Compound & Space group & System & Method & Cell volume per atom [Å³ per atom] & expt. \\
\hline
orthorhombic InGaPBi & P2221 & - & r²SCAN & 29 & - \\
rhombohedral KYS2 & R-3m & - & GGA-PBEsol & 25 & volume 25.54 Å³/atom (293 K, diffraction) \\
rhombohedral In4GaAs3Sb2 & R3m & under biaxial strain of +1.5% in the (11-20) plane & r²SCAN+rVV10 & 30 & - \\
CaNb2O6 & C2/m & +1% biaxial strain in the (001) plane & vdW-DF & 15 & unstrained CaNb2O6 (Pbcn): volume 12.41 Å³/atom (diffraction) \\